Formula & Symmetry & System & Functional & Remark & Result & experiment \\
\hline
SnReS4 & P2/m & at 6 GPa & r2SCAN+rVV10 & doubtful: the average over energy may be far from the value at the Fermi level itself, and can even change the other way & density of electronic states g(E) within roughly 0.2 eV on either side of the Fermi level 0.563 states/eV per atom & - \\
half-Heusler TiPtSn & - & (001)-plane biaxial strain: -3% & HSE06 & - & calculated minimum vertical band gap 2.135 eV & - \\
yttrium scandium indium nitride (YSc$_2$In$_3$N$_6$) & Imm2, orthorhombic & - & PBEsol & - & calculated density 6.760 g/cm^3; average distance from each atom to its closest neighbor 2.266 Å; a 4.640 Å; cell parameter along the b axis 4.648 Å; c-axis length 27.67 Å & - \\
YNbSe4 & P-4m2 & - & MACE-MPA-0 (machine-learned potential) & doubtful & C11 73.14 GPa; C12 62.56 GPa; C13 54.97 GPa; C33 140.8 GPa; C44 4.74 GPa & - \\
RuCo2NiSi8 & P4/mmm & at 8 GPa & GFN1-xTB (tight binding) & - & volume per atom 13.9 Å3/atom & - \\
cadmium tin oxide (CdSnO$_2$) & P4mm, tetragonal & at 1 GPa & r2SCAN+D3(BJ) & - & volume per atom 16.2 Å3/atom & - \\
barium titanium tin oxide (Ba$_2$TiSnO$_6$) & Pmm2, orthorhombic & (010)-plane biaxial strain: +1% & PBEsol & - & calculated bandgap energy 2.04 eV & - \\
WZrS$_3$Se & P3m1, trigonal & - & r2SCAN & doubtful: it includes the strain energy of another functional's geometry & E$_f$ -1.04 eV/atom & - \\
geikielite (magnesium titanium trioxide) & - & - & LDA & - & calculated bandgap energy 3.59 eV & band gap 3.7 eV (geikielite) \\
Co9PtNi2 & P4/mmm & - & LDA & - & net magnetization 1.35 μ_B/atom & - \\
cobalt nickel lead germanide (Co$_2$Ni$_2$PbGe) & P3m1, trigonal & - & TPSS & - & density of electronic states g(E) within roughly 0.2 eV on either side of the Fermi level 0.903 states/eV per atom & - \\
Ni-Pd compound Ni$_3$Pd & Fm-3m, cubic & at 7.5 GPa & PBEsol & - & net magnetization 0.45 μ_B/atom & Ni0.75Pd0.25 (alloy, Fm-3m) at ambient pressure: saturation moment per atom 0.59 μB \\
cubic perovskite BaCrO3 & Pm-3m & - & PBEsol & not the ground state & density of electronic states g(E) within roughly 0.2 eV on either side of the Fermi level 0.670 states/eV per atom; spin polarization near E$_F$ 99.09 %; largest on-site spin moment 1.633 μ_B & - \\
Ta3NbO10 & Amm2 & at 1.5 GPa & PET-MAD-S 1.6 (machine-learned potential) & - & volume per atom 16.9 Å3/atom & - \\
rock-salt TiN & Fm-3m & - & PBEsol & - & density of electronic states g(E) within roughly 0.2 eV on either side of the Fermi level 0.399 states/eV per atom; average Fermi velocity 7.432 10⁵ m/s; Hill shear modulus 196.0 GPa; E$_{Hill}$ 482.0 GPa; C11 633.3 GPa; C12 129.1 GPa & shear modulus 176.2 GPa, Young's modulus 350 GPa, C11 625 GPa (cubic), C12 171 GPa (cubic) \\
In4Se3S & - & sheet & SCAN & doubtful & electron affinity (EA) 4.35 eV & - \\
GeZrO$_4$ & P-4m2, tetragonal & - & BLYP & - & volume per atom 11.6 Å3/atom & GeZrO4 (I41/a): volume 10.41 Å³/atom (diffraction) \\
Lu$_2$AsPO$_8$ & I-4m2, tetragonal & - & SevenNet-0+D3(BJ) (machine-learned potential) & - & E$_f$ -2.83 eV/atom & - \\
tetragonal sodium aluminium hydride & - & - & PET-MAD-S 1.6 (machine-learned potential) & without LO-TO splitting & highest-frequency Γ mode without LO–TO splitting 1830 cm^-1 & highest zone-centre phonon 1762 cm⁻¹ (Raman) \\
strontium titanium ruthenium oxide (Sr$_2$TiRuO$_6$) & I4/m, tetragonal & (001)-plane biaxial strain: +0.5% & PBE & - & ε$_⊥$ (normal to the (001) plane) -0.352 % & - \\
B20 CoSi & P213 & - & PBEsol & - & volume per atom 10.5 Å3/atom & - \\
ZrSiN$_2$O & Cc, monoclinic & - & PBE & - & calculated density 3.465 g/cm^3; average distance from each atom to its closest neighbor 1.740 Å; a 10.17 Å; cell parameter along the b axis 5.727 Å; c-axis length 5.380 Å; conventional-cell β 91.36 deg & - \\
CsCl-type CaPd & Pm-3m, cubic & - & LDA & - & volume per atom 19.9 Å3/atom & - \\
cesium rubidium nickel fluoride (CsRbNiF$_6$) & F-43m, cubic & - & HSE06 & - & calculated minimum vertical band gap 4.435 eV & - \\
HfZrC2 & R-3m & +1% biaxial strain in the (0001) plane & LDA & - & density of electronic states g(E) within roughly 0.2 eV on either side of the Fermi level 0.147 states/eV per atom; strain energy per atom 3.831 meV per atom; mean biaxial stress (tension positive) 5.206 GPa & - \\
Ca-Hf-Ag-Sn compound CaHfAg$_2$Sn$_4$ & P4/mmm, tetragonal & -1% strain applied along the [110] axis & PBEsol & - & density of electronic states g(E) within roughly 0.2 eV on either side of the Fermi level 0.419 states/eV per atom; strain energy per atom 0.757 meV per atom; σ (uniaxial, tension positive) -1.005 GPa & - \\
HgZn4Se4Te & Imm2 & +2.4% biaxial strain in the (001) plane & PBEsol+D3 & - & volume per atom 24.7 Å3/atom & - \\
InGaNAs & P3m1, trigonal & - & PBE & - & C33 140.7 GPa; C44 26.73 GPa; Poisson's ratio from the Hill-averaged bulk and shear moduli 0.355; Vickers hardness (empirical model) 3.210 GPa; longitudinal sound velocity v$_l$ (polycrystalline) 4.080 km s⁻¹; polycrystalline transverse sound velocity 1.934 km s⁻¹ & - \\
magnesium zinc oxide (MgZnO$_2$) & R-3m, rhombohedral & -1% strain applied along the [0001] axis & PBEsol & without LO-TO splitting & highest-frequency Γ mode without LO–TO splitting 539 cm^-1 & - \\
CuGaSeTe & P4/mmm, tetragonal & - & PBE+D4 & - & volume per atom 20.0 Å3/atom & - \\
In2SeS & - & sheet & LDA & - & effective mass of electrons 0.20 m_0 & - \\
platinum disulphide (PtS$_2$) & P-3m1, trigonal & (0001)-plane biaxial strain: +2% & LDA & - & calculated bandgap energy 0.00 eV & unstrained PtS2 (P-3m1): band gap 0.95 eV (layer-type structure) \\